DFT results

DFT (PBEsol) predicts that TiMoC2 [No. 164] has a V/N of 10.4 Å³/atom. Experiment gives TiCu2In (Fm-3m) a volume of 15.05 Å³/atom (diffraction). r2SCAN meta-GGA gives Heusler TiCu2In [Fm-3m] a V/N of 14.9 Å³/atom. In the lab, unstrained SnO2 (P42/mnm) shows a volume of 11.91 Å³/atom (diffraction). PET-MAD-S 1.6 (machine-learned potential) gives rutile SnO2 [P42/mnm] (+0.75% biaxial strain in the (001) plane) a V/N of 12.2 Å³/atom. DFT (PBE) gives ordered Cd0.75Zn0.25S [No. 115] a V/N of 24.5 Å³/atom.